First-principles data

crystal & symmetry & case & expt. & functional & remark & result \\
\hline
Sb2AsS2 & C2/m & Ga substituting for Sb (3-fold site), 1 in 12 & - & HSE06+D3(BJ) & - & theoretical widest gap in the density of states around E$_F$ 1.018 eV; theoretical occupied-unoccupied gap 1.018 eV \\
strontium lutetium oxide SrLu$_2$O$_4$ & Cmcm, #63 & neutral krypton in an interstitial position, 28-atom supercell & - & hybrid DFT (HSE06) & - & theoretical widest gap in the density of states around E$_F$ 3.788 eV; theoretical occupied-unoccupied gap 3.788 eV \\
ordered BaSe$_{0.25}$Te$_{0.75}$ & Cmmm, #65 & phosphorus substituting for selenium, substituted fraction x = 1/4 & - & DSH & doubtful & theoretical widest gap in the density of states around E$_F$ 1.657 eV; theoretical occupied-unoccupied gap 1.657 eV \\
cadmium tin zinc oxide CdSnZnO$_3$ & P2$_1$/m, #11 & - & - & HISS & - & theoretical widest gap in the density of states around E$_F$ 2.251 eV; theoretical occupied-unoccupied gap 2.251 eV \\
calcium tungsten oxide CaWO$_4$ & I4$_1$/a, #88 & manganese substituting for calcium, doped with 25% manganese & - & hybrid DFT (HSE06) & - & theoretical widest gap in the density of states around E$_F$ 5.360 eV; theoretical occupied-unoccupied gap 5.360 eV; net spin magnetization integrated over the cell 5 μB; max. atomic spin moment m$_s$ 4.623 μB \\
Na2MgSnSe4 & I-4 & - & - & MS0 & - & theoretical widest gap in the density of states around E$_F$ 2.292 eV; theoretical occupied-unoccupied gap 2.292 eV \\
ilmenite-type CaSnO$_3$ & - & - & band gap = 4.4 eV (powder, optical absorption) & r2SCAN+D3(BJ) & - & theoretical widest gap in the density of states around E$_F$ 3.848 eV; theoretical occupied-unoccupied gap 3.848 eV \\
HfSn$_3$S$_5$Se$_3$ & Pm, #6 & neutral selenium on the sulfur site (site 5 of 5), 36-atom supercell & - & r2SCAN+D3(BJ)-ATM & - & theoretical widest gap in the density of states around E$_F$ 0.626 eV; theoretical occupied-unoccupied gap 0.626 eV \\
lithium yttrium tungsten oxide LiYW$_2$O$_8$ & P2/c, #13 & - & - & LAK & - & theoretical widest gap in the density of states around E$_F$ 4.181 eV; theoretical occupied-unoccupied gap 4.181 eV \\
InAl$_2$BP$_4$ & Amm2, #38 & beryllium substituting for boron, substituted fraction x = 1/4 & - & hybrid DFT (HSE06) & - & theoretical widest gap in the density of states around E$_F$ 1.243 eV; theoretical occupied-unoccupied gap 0.000 eV \\
Cd$_3$Zn$_2$Se$_3$Te$_2$ & P1, #1 & bromine substituting for selenium (next to 4 Cd), substituted fraction x = 1/9 & - & DFT (LDA) & - & theoretical widest gap in the density of states around E$_F$ 0.227 eV; theoretical occupied-unoccupied gap 0.000 eV \\
AsS$_2$ & P2$_1$, #4 & zinc substituting for arsenic (site 3 of 4), substituted fraction x = 1/8 & - & GW (G0W0 from r2SCAN) & - & theoretical widest gap in the density of states around E$_F$ 1.401 eV; theoretical occupied-unoccupied gap 0.662 eV \\
Na3MoO3F3 & R3 & - & - & hybrid DFT (HSE06) & - & theoretical widest gap in the density of states around E$_F$ 5.593 eV; theoretical occupied-unoccupied gap 5.593 eV \\
CsNiC$_3$N$_3$S$_3$ & P2$_1$/c, #14 & neutral carbon monovacancy (site 3 of 3), 44-atom supercell & - & r2SCAN+rVV10 & - & theoretical widest gap in the density of states around E$_F$ 0.621 eV; theoretical occupied-unoccupied gap 0.621 eV \\
HfGe$_3$O$_8$ & P2/m, #10 & - & - & r2SCAN+rVV10 & - & theoretical widest gap in the density of states around E$_F$ 2.248 eV; theoretical occupied-unoccupied gap 2.248 eV \\
AlBP$_2$ & Pmn2$_1$, #31 & neutral phosphorus monovacancy (4-fold site), 32-atom supercell & - & HISS & doubtful & theoretical widest gap in the density of states around E$_F$ 0.748 eV \\
zinc tantalum nitride ZnTa$_2$N$_4$ & I4$_1$/amd, #141 & gallium substituting for zinc, substituted fraction x = 1/4 & - & DFT (r2SCAN) & - & theoretical widest gap in the density of states around E$_F$ 0.646 eV; theoretical occupied-unoccupied gap 0.000 eV \\
Ba2Ca2As2O & I4/mmm & Ge substituting for As, 1 in 10 & - & DFT (r2SCAN) & - & theoretical widest gap in the density of states around E$_F$ 0.259 eV; theoretical occupied-unoccupied gap 0.178 eV \\
yttrium scandium indium nitride YScInN$_3$ & P4/nmm, #129 & - & - & hybrid DFT (HSE06) & - & theoretical widest gap in the density of states around E$_F$ 1.661 eV; theoretical occupied-unoccupied gap 1.661 eV \\
cesium iridium oxide Cs$_3$IrO$_4$ & I4/mmm, #139 & - & - & DFT (PBEsol) & - & theoretical widest gap in the density of states around E$_F$ 0.798 eV; theoretical occupied-unoccupied gap 0.000 eV \\
HfO2 & P42/nmc & Gd substituting for Hf, 1 in 8 & undoped HfO2 (phase not stated): band gap = 5.8 eV & hybrid DFT (HSE06) & - & theoretical widest gap in the density of states around E$_F$ 6.042 eV; theoretical occupied-unoccupied gap 0.000 eV; net spin magnetization integrated over the cell 6 μB; max. atomic spin moment m$_s$ 6.821 μB \\
cinnabar (HgS) & - & arsenic substituting for mercury, doped with 16.7% arsenic & undoped HgS (α (cinnabar, hexagonal), P3121): band gap = 2.0 eV & LAK & doubtful & theoretical widest gap in the density of states around E$_F$ 0.661 eV \\
Pb$_6$S$_5$Se & P$\bar{3}$m1, #164 & nitrogen substituting for sulfur (site 2 of 3), substituted fraction x = 1/15 & - & DFT (r2SCAN) & doubtful: the moment doesn't fit the electron count, so bands are partly filled on this k-mesh & theoretical widest gap in the density of states around E$_F$ 0.529 eV; theoretical occupied-unoccupied gap 0.000 eV \\
Na2NiPbO4 & P2/m & F substituting for O (next to 3 Na, 2 Ni and 1 Pb), 25% F & - & mTASK & - & theoretical widest gap in the density of states around E$_F$ 2.066 eV; theoretical occupied-unoccupied gap 0.040 eV \\
indium gallium aluminum nitride InGa$_3$Al$_2$N$_6$ & P31m, #157 & - & - & mTASK & - & theoretical widest gap in the density of states around E$_F$ 3.204 eV; theoretical occupied-unoccupied gap 3.204 eV \\
ordered Hg$_{0.25}$Zn$_{0.75}$S & Pm, #6 & - & - & hybrid DFT (HSE06) & - & theoretical widest gap in the density of states around E$_F$ 2.205 eV; theoretical occupied-unoccupied gap 2.205 eV \\
kotoite-type Co$_3$B$_2$O$_6$ & - & - & - & hybrid DFT (HSE06) & not the ground state & theoretical widest gap in the density of states around E$_F$ 3.831 eV; theoretical occupied-unoccupied gap 3.831 eV; max. atomic spin moment m$_s$ 2.716 μB \\
intermetallic TiRuAl$_2$ & F$\bar{4}$3m, #216 & scandium substituting for titanium, substituted fraction x = 1/16 & - & LAK & - & theoretical widest gap in the density of states around E$_F$ 0.622 eV; theoretical occupied-unoccupied gap 0.000 eV \\
α-BiFeO$_3$ & - & - & ordered moment = 3.7 μB (perovskite, for Fe, neutron diffraction) & HSE12 & - & theoretical widest gap in the density of states around E$_F$ 4.025 eV; theoretical occupied-unoccupied gap 4.025 eV; max. atomic spin moment m$_s$ 4.130 μB \\
cesium indium sulfide CsIn$_5$S$_8$ & C2/m, #12 & neutral sulfur monovacancy (site 2 of 4), 28-atom supercell & - & DFT (r2SCAN) & - & theoretical widest gap in the density of states around E$_F$ 1.287 eV; theoretical occupied-unoccupied gap 1.287 eV \\
calcium aluminum oxide CaAl$_2$O$_4$ & P2$_1$/m, #11 & titanium substituting for calcium, substituted fraction x = 1/4 & - & r2SCANh & doubtful & theoretical widest gap in the density of states around E$_F$ 3.275 eV \\
strontium hafnium oxide SrHfO$_3$ & Cmcm, #63 & sodium substituting for strontium (4-fold site), doped with 12.5% sodium & undoped SrHfO3 (cubic perovskite, Pm-3m): band gap = 6.1 eV & hybrid DFT (HSE06) & - & theoretical widest gap in the density of states around E$_F$ 5.513 eV; theoretical occupied-unoccupied gap 0.000 eV \\